compound	symmetry	system	theory	remark	result	measured
ZrSeTe	#11	-	HLE17	doubtful: the gap is so narrow that the bands may be crossed or inverted	calculated smallest direct gap 0.303 eV	-
In₂Ga₂P₃As	#6	-	GW (G0W0@PBE)	-	calculated smallest direct gap 0.865 eV	-
CdZnSe2	Pna21	on the lattice of CdZnS2	PBE0	-	calculated smallest direct gap 3.050 eV	unstrained CdZnSe2 (alloy, F-43m): band gap 2.1 eV (experimental value quoted from Adachi's 2009 compilation)
Na2TiN2	P-3m1	on the lattice of Cu2TiN2	HSE06	-	calculated smallest direct gap 0.642 eV; Poisson's ratio (Hill average) 0.269; longitudinal speed of sound in a polycrystal 7.495 km/s; transverse speed of sound in a polycrystal 4.214 km/s; elastic Debye temperature 644.1 K	-
ZrGeSiN₄	#74	+1% biaxial strain in the (001) plane	GLLB-SC	-	calculated smallest direct gap 1.879 eV	-
HgGeO3	R-3c	-	HSE06	-	calculated smallest direct gap 1.617 eV	-
Cs₄Rb₄ZnHgBi₄	#12	-	HSE06	-	calculated smallest direct gap 0.849 eV	-
InAl₅As₅Sb	#8	+1.6% uniaxial strain along [010]	B1WC	-	calculated smallest direct gap 1.764 eV	-
Ga2PSb	Pmc21	on the lattice of Al2PSb	HSE06	-	calculated smallest direct gap 0.836 eV	-
C₃H₃N₇O₃	#2	+1.6% biaxial strain in the (100) plane, other dimensions held	CAM-B3LYP	-	calculated smallest direct gap 7.541 eV	-
Pb4SeSTe2	I-4	-	MS1	-	calculated smallest direct gap 0.714 eV	-
SnGeO₄	#65	-	LDA	-	calculated smallest direct gap 1.269 eV	-
MgCu2SiS4	Pmn21	-1% biaxial strain in the (001) plane	r2SCAN0	-	calculated smallest direct gap 4.132 eV	unstrained MgCu2SiS4 (Pmn21): band gap 3.2 eV (powder, UV/Vis/NIR diffuse reflectance)
In2O3	C2/m	-	HSE06	-	calculated smallest direct gap 2.181 eV	In2O3 (cubic bixbyite, Ia-3): band gap 2.9 eV
LiLaO2	R-3m	-	HSE06	-	calculated smallest direct gap 5.850 eV; hole mass (harmonic mean over directions) 0.936 m_e	-
SiGe	#58	-	LDA	-	calculated smallest direct gap 0.600 eV	-
PbBi₂S₄	#166	-2% biaxial strain in the (0001) plane	r2SCAN	-	calculated smallest direct gap 1.183 eV	-
K₂SrTa₂O₇	#139	-3% uniaxial strain along [110], other dimensions held	DD-RSH-CAM	-	calculated smallest direct gap 5.734 eV	-
Ca₂Sc₂O₅	#123	-	HSE06	-	calculated smallest direct gap 3.833 eV	-
InAlSe₃	#36	-	DD-RSH-CAM	-	calculated smallest direct gap 2.550 eV	-
Ag₃PSe₄	#31	-	AM05	-	calculated smallest direct gap 0.572 eV	-
cadmium diarsenide (CdAs₂)	#98	-	HSE06	-	calculated smallest direct gap 1.514 eV	-
BaSrCl4	P4/mmm	-	GW (G0W0@HSE06)	-	calculated smallest direct gap 7.997 eV	-
Fr₃RbNa₂BiAs	#156	on the lattice of Cs3RbNa2BiAs	r2SCAN	-	calculated smallest direct gap 0.310 eV	-
C₁₄H₁₄Cl₂N₂OCd	#2	-	HSE06+D3	-	calculated smallest direct gap 2.898 eV	-
Ag₂AlGaSSe₃	#1	-	GW (G0W0@r2SCAN)	-	calculated smallest direct gap 2.202 eV	-
BaPbSn2O6	Amm2	+0.5% biaxial strain in the (001) plane	PBEsol	-	calculated smallest direct gap 1.584 eV	-
zinc-blende gallium nitride	#216	-1.6% uniaxial strain along [110]	HSE06@PBE	-	calculated smallest direct gap 2.995 eV	unstrained GaN (zincblende, F-43m): band gap 3.3 eV (0 K)
molybdenum trioxide (MoO₃)	#63	+1% uniaxial strain along [010], other dimensions held	HSE06	-	calculated smallest direct gap 1.922 eV	MoO3 (orthorhombic alpha-MoO3, Pnma): smallest direct gap 3.2 eV (nanostructure, diffuse reflectance spectroscopy)
ScInGa₂S₆	#44	-	PBEsol	-	calculated smallest direct gap 0.212 eV	-
H₈N₂ClF	#216	-	HSE06	-	calculated smallest direct gap 7.087 eV; hole mass (harmonic mean over directions) 1.866 m_e	-
CuInSn₂O₆	#146	-3% uniaxial strain along [0001]	HSE06	doubtful	calculated smallest direct gap 0.445 eV	-